Computed values

When HfZrSe4 in P-4m2 (at 1 GPa) is calculated with WC, the calculated lowest direct bandgap is 0.337 eV.

We ran GGA-PBE on chalcopyrite ZnGeP2 in I-42d and found that its calculated lowest direct bandgap is 1.371 eV. In the lab, it shows a smallest direct gap of 2.37 eV (chalcopyrite, 300 K, A transition, pseudodirect material).

When tetragonal lead titanate ((100)-plane biaxial strain: +1.2%) is calculated with GGA-PBE, the calculated lowest direct bandgap is 2.816 eV.

We ran PBE0@PBE on tetragonal Cs₂PbSnI₆ in P4/m, no. 83 and found that its calculated lowest direct bandgap is 1.931 eV. Measurements on Cs2PbSnI6 (alloy, Pnma) find a band gap of 1.35 eV (film, optical absorption onset).

When monoclinic GeSi₂ in Cm, no. 8 ((001)-plane biaxial strain: +1.5%) is calculated with GGA-PBEsol, the calculated lowest direct bandgap is 0.494 eV.

When trigonal CaMg₂PBi in P3m1, no. 156 ((11-20)-plane biaxial strain: +3.6%) is calculated with GW (G₀W₀@LDA), the calculated lowest direct bandgap is 0.516 eV.

We ran HSE on HfSiO4 in F-43m and found that its calculated lowest direct bandgap is 6.359 eV.

When rhombohedral Li₂Nb₂O₃Se₃ in R3, no. 146 is calculated with GGA-PBEsol (remark: doubtful: the gap is so narrow that the bands may be crossed or inverted), the calculated lowest direct bandgap is 0.382 eV.

When wurtzite CdS in P63mc is calculated with GW (G₀W₀@PBEsol), the calculated lowest direct bandgap is 1.985 eV. In experiments on CdS (P63mc), the band gap is 2.42 eV (hexagonal).

We ran GGA-PBE on rhombohedral Sc₂O₃ (scandium oxide) in R-3c, no. 167 (lattice parameters set to Ga₂O₃ values) and found that its calculated lowest direct bandgap is 4.667 eV. Experimentally, unstrained Sc2O3 (Ia-3) has a band gap of 6.0 eV (approximate).

We ran HSE on trigonal MgSiN₂ (magnesium silicon nitride) in P3m1, no. 156 ((0001)-plane biaxial strain: +1.5%) and found that its calculated lowest direct bandgap is 2.556 eV. When MgSiN2 (Pna21) is measured, the smallest direct gap is 6.35 eV (film, optical transmittance).

We ran HSEsol on orthorhombic ZrSi₃O₈ in Cmmm, no. 65 and found that its calculated lowest direct bandgap is 4.737 eV.

When monoclinic ordered ZnS₀.₆Te₀.₄ in C2, no. 5 (ε_[010] = +1%, uniaxial) is calculated with PBE+D3(BJ), the calculated lowest direct bandgap is 1.520 eV.

We ran MS2 on trigonal Al₃P₂As in P3m1, no. 156 and found that its calculated lowest direct bandgap is 2.864 eV.

When tetragonal Li₂SnWO₆ in P4/m, no. 83 is calculated with GW (G₀W₀@PBEsol), the calculated lowest direct bandgap is 3.963 eV.

When rhombohedral GaAsP₂Te₆ in R3, no. 146 is calculated with PBE0@PBE, the calculated lowest direct bandgap is 1.390 eV.